Simulation summary

r²SCAN run on GePN₃ [#4] finished: volume = 11.9 Å³/atom
r2SCAN+U run on K₂FeF₅ [#12] finished: volume = 14.9 Å³/atom; vs measured: volume 15.10 Å³/atom (296 K, diffraction)
r2SCAN+rVV10 run on thallous carbonate [#12] finished: volume = 17.1 Å³/atom
r²SCAN run on InSe₃ [#1] finished: volume = 30.5 Å³/atom
r²SCAN run on CaB2C6 [Fmm2] finished: volume = 11.4 Å³/atom
r²SCAN run on Sc₃SiS₂ [#164] finished: volume = 18.8 Å³/atom
r²SCAN run on Cs₂CaCl₄ [#139] finished: volume = 35.8 Å³/atom
r²SCAN run on low-temperature orthorhombic lanthanum copper oxide finished: volume = 13.6 Å³/atom; vs measured: volume 13.58 Å³/atom (diffraction)
HSEsol run on SrMg₁₅Te₈S₈ [#5] finished: volume = 27.7 Å³/atom
r²SCAN run on LuAsSe [#62] finished: volume = 21.2 Å³/atom
r²SCAN run on Ti₁₆Fe₁₅As [#225] finished: volume = 13.7 Å³/atom
r²SCAN run on ScTi₂N₃ [#164] finished: volume = 10.0 Å³/atom